[SCAN+rVV10] trigonal Mg₂Cd₂SeTe₃ [P3m1]: calculated minimum direct energy gap = 1.577 eV
[PBEsol] GaScO3 [R3m], on the lattice of GaAlO3: ε_s = 14.4
[SevenNet-0 (machine-learned potential)] orthorhombic AgRb₂Cl [Cmcm]: Hill shear modulus = 8.36 GPa, Young's modulus E in the Hill approximation = 19.71 GPa, VRH Poisson's ratio = 0.179, polycrystalline longitudinal elastic wave velocity v_l = 2.665 km s⁻¹, transverse sound velocity v_t of the polycrystalline aggregate = 1.666 km s⁻¹, Debye temperature from elastic constants = 155.6 K
[PET-OMat-S (machine-learned potential)] In2GaBN4 [Amm2]: formation enthalpy = -0.05 eV atom⁻¹
[LDA] Sn₂SeTe, 2D sheet, +2.4% biaxial strain in its plane: calculated minimum direct energy gap = 0.420 eV
[PET-OMat-S (machine-learned potential)] tetragonal AlAg₄Sc₅ [P4/mmm] (remark: without LO-TO splitting): highest phonon wavenumber at q = 0 (without LO–TO splitting) = 263 1/cm
[GW (G0W0 from PBEsol)] 4H-germanium carbide, -1.5% uniaxial strain along [0001]: calculated band gap = 2.79 eV
[MACE-MPA-0 (machine-learned potential)] tetragonal Bi₃Cu₃Ag [I4mm]: bulk modulus K = 45 GPa
[HSE06] trigonal Lu₂YLa₃O₉ [P3m1], -2% biaxial strain in the (10-10) plane: calculated minimum direct energy gap = 5.332 eV
[LDA] hexagonal ZnMgSi [P6₃/mmc]: calculated band gap = 0.00 eV
[r²SCAN] monoclinic CuAgO₂ [P2₁/c] (remark: doubtful: two programs disagree under PBEsol): unit-cell edge length a = 5.827 Å
[HSEsol] TiSnS₂Se₂, 2D sheet (remark: doubtful: this k-mesh is coarse for a metal): WF = 5.98 eV
[PET-MAD-S 1.6 (machine-learned potential)] K2Au2ZrTe4 [C2]: formation enthalpy = -0.79 eV atom⁻¹
[LDA] KCNS [Pbcm], +3% uniaxial strain along [100], other dimensions held: CBM effective mass = 0.81 m_0
[r²SCAN] hexagonal GdScO₃ (gadolinium scandate) [P6₃/mmc]: formation enthalpy = -3.80 eV atom⁻¹
[PET-OMat-S (machine-learned potential)] L12 Cu₃Pd [Pm3̄m], -1% uniaxial strain along [111]: V/N = 12.7 Å³/atom; vs measured: unstrained Cu3Pd (Pm-3m): volume = 12.56 Å³/atom (diffraction)
[PBEsol] monoclinic B₆P₅As [Cm], +2.25% shear strain between [001] and [010]: hole effective mass (harmonic mean over directions) = 0.273 m_0, E_strained − E_unstrained = 3.046 meV per atom, shear stress τ = 3.639 GPa
[r²SCAN] orthorhombic ULi₃O₄ [Pmmm]: largest atomic spin magnetic moment = 1.083 μ_B
[PBEsol] Ruddlesden-Popper Sr2TiO4 [I4/mmm], +1.5% biaxial strain in the (001) plane, other dimensions held: lowest zone-centre optic mode frequency (negative when imaginary) = 67.11 1/cm, mean electronic dielectric constant ε_∞ = 5.030, directionally averaged long-wavelength refractive index = 2.243, refractive index difference n_e − n_o = -0.062; vs measured: unstrained Sr2TiO4 (I4/mmm): electronic permittivity = 4.5 (powder, infrared reflectivity fit)
[rVV10] C5H4N2O2 [P21/m]: formation enthalpy = -0.36 eV atom⁻¹
[r²SCAN] hexagonal PbInTi₄N₂ [P6̄m2], -3.6% biaxial strain in the (0001) plane, other dimensions held: average nearest-neighbour interatomic distance = 2.286 Å, minimum distance from N to its nearest neighbors = 2.071 Å, maximum first-shell bond length around nitrogen = 2.091 Å
[r²SCAN] tetragonal CuCa₄O₅ [I4/m], on the lattice of Ca4AgO5: electronic density of states near the Fermi level (within about 0.2 eV) = 0.326 states/eV per atom, spin polarisation in the vicinity of the Fermi level = -99.99 %, largest atomic spin magnetic moment = 0.567 μ_B
[PBEsol] Fe2NiPd [P4/mmm]: net spin moment = 1.62 Bohr magnetons per atom
[r2SCAN-L] rhombohedral PtCo [R3̄m], at 9 GPa: V/N = 13.1 Å³/atom; vs measured: PtCo (P4/mmm) at ambient pressure: volume = 13.34 Å³/atom (diffraction)